DFT results

Within mBJ, Ge2AlTaO6 in No. 25 is found to have a calculated smallest valence-to-conduction band gap at the same k-point of 3.248 eV. orthorhombic molybdenum trioxide was studied in DSH, where its calculated smallest valence-to-conduction band gap at the same k-point equals 5.142 eV. Measurements on MoO3 (orthorhombic alpha-MoO3, Pnma) find a smallest direct gap of 3.2 eV (nanostructure, diffuse reflectance spectroscopy). BeCdZn2S4 in No. 160 (+3% biaxial strain parallel to (0001)) was studied in HSE06 hybrid DFT, where its calculated smallest valence-to-conduction band gap at the same k-point equals 2.946 eV. Ga3NAs2 in I-4m2 (+1.5% biaxial strain in the (001) plane) was studied in r²SCAN0, where its calculated smallest valence-to-conduction band gap at the same k-point equals 1.194 eV. Within DD-RSH-CAM, GaAlN2 in No. 129 (at p = 4 GPa) is found to have a calculated smallest valence-to-conduction band gap at the same k-point of 4.341 eV. Within N12, Na2ZnSiSe4 in No. 121 is found to have a calculated smallest valence-to-conduction band gap at the same k-point of 2.211 eV. magnesium aluminate spinel in No. 227 (uniaxially strained by +2.4% along [111], zero transverse strain) was studied in r2SCAN meta-GGA, where its calculated smallest valence-to-conduction band gap at the same k-point equals 5.893 eV. Within GW (G0W0 from r²SCAN), Na2AgBi in No. 63 is found to have a calculated smallest valence-to-conduction band gap at the same k-point of 0.958 eV. MgZn2In2O6 in No. 160 (+1% biaxial strain parallel to (11-20)) was studied in optPBE-vdW, where its calculated smallest valence-to-conduction band gap at the same k-point equals 1.146 eV. K2TeCl4 in No. 139 was studied in HSE06 hybrid DFT, where its calculated smallest valence-to-conduction band gap at the same k-point equals 3.127 eV and its direction-averaged hole mass mh (harmonic mean) equals 2.874 m_0. cadmium orthosilicate in No. 121 was studied in DD-r²SCANH, where its calculated smallest valence-to-conduction band gap at the same k-point equals 5.726 eV. CaBe2P2 in No. 164 was studied in GLLB-SC, where its calculated smallest valence-to-conduction band gap at the same k-point equals 2.467 eV. GaPbIO6 in No. 149 (biaxially strained by +1% in the (0001) plane, cell otherwise fixed) was studied in DD-r²SCANH, where its calculated smallest valence-to-conduction band gap at the same k-point equals 4.358 eV. Within PBEsol+D3, BaLa2SnO6 in R3 (on the lattice of SrLa2SnO6) is found to have a calculated smallest valence-to-conduction band gap at the same k-point of 3.561 eV. BaPbF4 in P4/mmm was studied in DFT (PBEsol), where its calculated smallest valence-to-conduction band gap at the same k-point equals 4.801 eV. MgZrN2 in R-3m (-2% biaxial strain in the (0001) plane) was studied in PBEsol0, where its calculated smallest valence-to-conduction band gap at the same k-point equals 3.613 eV. lead zirconate in No. 11 was studied in r2SCAN meta-GGA, where its calculated smallest valence-to-conduction band gap at the same k-point equals 3.519 eV. α-PtO2 in P-3m1 was studied in HSE06+D3, where its calculated smallest valence-to-conduction band gap at the same k-point equals 3.692 eV. Sr2PbSe3 in No. 164 was studied in HSE06 hybrid DFT, where its calculated smallest valence-to-conduction band gap at the same k-point equals 2.374 eV. Within HSE06 hybrid DFT, barium orthovanadate in No. 166 (at p = 12 GPa) is found to have a calculated smallest valence-to-conduction band gap at the same k-point of 5.716 eV. In the lab, Ba3V2O8 (R-3m) at ambient pressure shows a band gap of 3.8 eV (powder, diffuse reflectance). Ga4AlN5 in No. 119 (at p = 4 GPa) was studied in HSE06 hybrid DFT, where its calculated smallest valence-to-conduction band gap at the same k-point equals 3.561 eV. As measured, Al0.2Ga0.8N (alloy, wurtzite, P63mc) has a band gap of 3.88 eV (film, 295 K, optical transmission). stannite Cu2HgGeTe4 in No. 121 was studied in MN15, where its calculated smallest valence-to-conduction band gap at the same k-point equals 1.632 eV. silver aluminate in No. 194 (+1.12% shear deformation between [11-20] and [0001]) was studied in TASK, where its calculated smallest valence-to-conduction band gap at the same k-point equals 3.502 eV. Within DD-RSH-CAM, AgCd2AlS4 in No. 121 is found to have a calculated smallest valence-to-conduction band gap at the same k-point of 3.104 eV. Within r²SCAN+D3(BJ), silicon phosphide in No. 164 (biaxially strained by +1% in the (0001) plane, cell otherwise fixed) is found to have a calculated smallest valence-to-conduction band gap at the same k-point of 2.058 eV. As measured, unstrained SiP (Cmc21) has a band gap of 1.71 eV. InSbS3 in No. 12 was studied in optB88-vdW, where its calculated smallest valence-to-conduction band gap at the same k-point equals 1.236 eV. Within GW (G0W0 from r²SCAN), InAl2P2As in No. 119 (-4.5% biaxial strain parallel to (110)) is found to have a calculated smallest valence-to-conduction band gap at the same k-point of 2.204 eV. Within HSEsol, K2SrSnS4 in I-42m is found to have a calculated smallest valence-to-conduction band gap at the same k-point of 3.427 eV. rock-salt NaCl in Fm-3m (+0.8% biaxial strain in the (110) plane) was studied in QSGW, where its calculated smallest valence-to-conduction band gap at the same k-point equals 9.320 eV. When unstrained NaCl (Fm-3m) is measured, the band gap is 8.75 eV (at an uncertain temperature). In5Ga2P5As2 in No. 160 (at p = 2 GPa) was studied in GW (G0W0 from PBE), where its calculated smallest valence-to-conduction band gap at the same k-point equals 0.971 eV. Within AM05, SnMg3SeTe3 in No. 25 is found to have a calculated smallest valence-to-conduction band gap at the same k-point of 1.373 eV. tetracyanoethylene in No. 14 (at p = 1.5 GPa) was studied in HSE06+D3(BJ), where its calculated smallest valence-to-conduction band gap at the same k-point equals 3.015 eV.